Computed values

crystal; symmetry; case; theory; remark; result; experimental value
infinite-layer LaNiO2; -; -2% (100) biaxial strain; LDA (VWN); -; "density of states within about 0.2 eV of the Fermi energy 0.309 states/eV per atom; average band velocity magnitude at EF 4.872 10⁵ m/s; largest on-site spin moment 0.000 μB"; -
TiMnCoSn; F-43m; -; PBEsol; -; "density of states within about 0.2 eV of the Fermi energy 0.306 states/eV per atom; average band velocity magnitude at EF 1.520 10⁵ m/s"; -
GaHfPdRu; No. 119; -; PBEsol+SOC; -; "density of states within about 0.2 eV of the Fermi energy 0.284 states/eV per atom; average band velocity magnitude at EF 6.493 10⁵ m/s"; -
CaHfSb; No. 129; -; r2SCAN; -; "density of states within about 0.2 eV of the Fermi energy 0.316 states/eV per atom; directionally averaged bare plasma frequency 2.818 eV; ab-plane unscreened plasma frequency 3.406 eV; direction-averaged ρλ 33.31 10⁻¹⁶ Ω m²; product of resistivity and electron mean free path in the ab plane 22.72 10⁻¹⁶ Ω m²"; -
GaHfIr2; No. 139; -; MS1; -; "density of states within about 0.2 eV of the Fermi energy 0.218 states/eV per atom; average band velocity magnitude at EF 8.969 10⁵ m/s"; -
fct CoPt; -; +2% axial strain along [001] at fixed cross-section; PBEsol; -; "density of states within about 0.2 eV of the Fermi energy 1.090 states/eV per atom; average band velocity magnitude at EF 3.947 10⁵ m/s; spin polarization ratio near the Fermi energy -62.71 %; largest on-site spin moment 1.895 μB; strain energy 5.469 meV atom⁻¹; σ (uniaxial, tension positive) 6.577 GPa"; CoPt (P4/mmm): ordered moment = 1.7 μB (for Co, on a powder)
TaNb2W3; P4/mmm; -; LDA; -; density of states within about 0.2 eV of the Fermi energy 0.622 states/eV per atom; -
ordered VSi0.75Ge0.25; No. 146; -; PBEsol; -; density of states within about 0.2 eV of the Fermi energy 0.511 states/eV per atom; -
LiMgPdSn; No. 216; -; PBEsol; -; "density of states within about 0.2 eV of the Fermi energy 0.268 states/eV per atom; average band velocity magnitude at EF 9.809 10⁵ m/s; directionally averaged bare plasma frequency 6.447 eV; direction-averaged ρλ 11.90 10⁻¹⁶ Ω m²"; -
AlAsC2Hf4; No. 187; -; r2SCAN; -; density of states within about 0.2 eV of the Fermi energy 0.393 states/eV per atom; -
Pd7Cd; Fm-3m; +2.4% uniaxial strain along [110]; HISS; doubtful; "density of states within about 0.2 eV of the Fermi energy 0.844 states/eV per atom; strain energy -0.643 meV atom⁻¹; σ (uniaxial, tension positive) 0.394 GPa"; -
Hf3VN; Pm-3m; on the lattice of Hf3TiN; rSCAN; -; "density of states within about 0.2 eV of the Fermi energy 0.709 states/eV per atom; largest on-site spin moment 0.002 μB"; -
AuV2; No. 12; -1.6% [001] uniaxial strain; r2SCAN+SOC; -; "density of states within about 0.2 eV of the Fermi energy 0.951 states/eV per atom; strain energy 1.289 meV atom⁻¹; σ (uniaxial, tension positive) -1.715 GPa"; -
Fe2MoNSc; No. 123; -; LDA; not the ground state; "density of states within about 0.2 eV of the Fermi energy 0.958 states/eV per atom; spin polarization ratio near the Fermi energy -60.88 %; largest on-site spin moment 1.821 μB"; -
AuLuNi4; No. 216; -; PBEsol; -; density of states within about 0.2 eV of the Fermi energy 1.101 states/eV per atom; -
CNb2; No. 164; -1.2% [0001] uniaxial strain; MS1; -; "density of states within about 0.2 eV of the Fermi energy 0.394 states/eV per atom; average band velocity magnitude at EF 3.243 10⁵ m/s; strain energy 2.569 meV atom⁻¹; σ (uniaxial, tension positive) -4.721 GPa"; -